crystal, symmetry, case, measured, method, remark, result
Co2Au2In3Al3, "Pm, No. 6", under biaxial strain of -2.4% in the (001) plane, -, GGA-PBE, -, strain energy per atom 9.813 meV/atom; mean in-plane stress (negative in compression) -3.479 GPa
rutile VO2, P42/mnm, -, -, PW91, -, "near-Fermi-level density of states (DOS, window half-width ≈ 0.2 eV) 0.489 states/eV per atom; spin polarization around the Fermi energy 92.99 %; highest spin magnetic moment among all atomic sites 0.917 Bohr magnetons"
MoSeTe, "R3m, No. 160", -, -, PBE+D3(BJ), -, elastic modulus C13 19.80 GPa; elastic modulus C33 60.99 GPa; elastic modulus C44 27.00 GPa; Poisson's ratio from the Hill-averaged bulk and shear moduli 0.202
MgScAlO4, "R3m, No. 160", external pressure of 4 GPa, "MgScAlO4 (alloy, R-3m) at ambient pressure: highest zone-centre phonon 840 cm⁻¹ (polarised Raman scattering)", rigid-ion Morse (force field), without LO-TO splitting, highest optical phonon frequency at Γ 809 cm⁻¹
In2SbCl, "Pmn21, No. 31", [010] axis strained uniaxially by -1%, -, GGA-PBEsol, -, average volume per atom 29 Å³/atom
ordered MoS0.75Se1.25, "P3m1, No. 156", under biaxial strain of -1.6% in the (0001) plane, -, PBE+D3(BJ), -, average volume per atom 18 Å³/atom
InGa2AlSb4, P1, P1 order with 60% unlike pairs, -, GGA-PBE, -, average volume per atom 32 Å³/atom
iron phosphorus trisulfide, "C2/m, No. 12", -, "a = 5.958, b = 10.31, c = 6.73 Å (powder X-ray diffraction, on the paper's own axes), density 3.1 g/cm³ (X-ray density, X-ray diffraction)", rev-vdW-DF2, not the ground state, a-axis lattice constant 5.855 Å; unit-cell parameter b 10.30 Å; lattice parameter c 6.533 Å; ρ_calc 3.232 g/cc; ⟨d_NN⟩ 2.120 Å; conventional unit cell angle β 107.3 deg
Ge2BiSbTe5, "Cm, No. 8", -, -, GGA-PBEsol, -, average volume per atom 30 Å³/atom
Pt5Ni3Ge2Si6, "Pm, No. 6", -, -, PET-OMat-S (machine-learned potential), -, bulk modulus K 158 GPa
titanium orthosilicate, "P2, No. 3", -, -, SCAN, -, average electron effective mass 1.77 m₀
ZnSn5O6, P4mm, -, -, r2SCAN+D3(BJ), -, directionally averaged hole effective mass (harmonic mean) 1.192 m₀
cubic perovskite BaNbO3, "Pm-3m, No. 221", -, -, LDA, -, "near-Fermi-level density of states (DOS, window half-width ≈ 0.2 eV) 0.248 states/eV per atom"
C49 zirconium disilicide, -, -, -, GGA-PBE, -, "near-Fermi-level density of states (DOS, window half-width ≈ 0.2 eV) 0.231 states/eV per atom"
anti-Ruddlesden-Popper Sr4P2O, -, -, -, SevenNet-l3i5 (machine-learned potential), -, lowest q = 0 optical phonon frequency ν_opt (minus sign if imaginary) 27.50 cm⁻¹
barium fluoride, "Fm-3m, No. 225", keeping the SrF2 lattice, -, GGA-PBEsol, -, ⟨d_NN⟩ 2.496 Å; avg. NN distance at the Ba site (8 neighbors) 2.496 Å